First-principles data

[HSE06] Ge4S9 (Pca21): theoretical smallest direct gap = 3.18 eV, theoretical band-gap energy (incl. SOC) = 3.18 eV
[HSE06] sphalerite ZnSe: cell volume per atom = 23.2 Å³ per atom; vs experiment: volume = 22.76 Å³/atom (diffraction)
[r2SCAN+rVV10] BiInTe (Pnma, orthorhombic), neutral Te vacancy, Te-rich growth conditions: formation energy = 2.13 eV
[r2SCANh] Sm3AuO6 (P-1, triclinic): crystallographic density D_x = 8.60 g/cc, energy relative to competing phases = -13 meV per atom
[r2SCAN+rVV10] ZnInAlS4 (I-4, tetragonal): formation enthalpy = -1.01 eV atom⁻¹
[r2SCAN+rVV10] Bi24NbSb7Te48 (P1, triclinic) (remark: the magnetic order is undecided): magnetization M = 0.03 μB per atom
[r2SCAN+rVV10] BaLa3Se4 (P63/mmc): bulk modulus K = 65 GPa
[PBEsol] (10-11)-oriented NiAs-type TiAs surface: surface energy = 1.63 J m⁻²
[r2SCAN] NdThCo4 (Pmmm, orthorhombic): mean energy for a set of vacant lattice sites = 1.79 eV
[r2SCAN] KBO2 (R-3c): fixed-lattice temperature coefficient of the bandgap dE_g/dT around 300 K using r2SCAN phonons = -1.052 meV/K
[r2SCAN] Zr3C (R-3m): crystallographic density D_x = 6.28 g/cc, energy relative to competing phases = 82 meV per atom, crystal binding energy relative to isolated atoms = 6.64 eV atom⁻¹, total density of states (TDOS) at E_F = 0.86 per eV per atom
[r2SCAN] Na2In2SiS6 (Cc, monoclinic): theoretical VBM–CBM gap = 2.86 eV; vs experiment: band gap = 3.27 eV (monoclinic)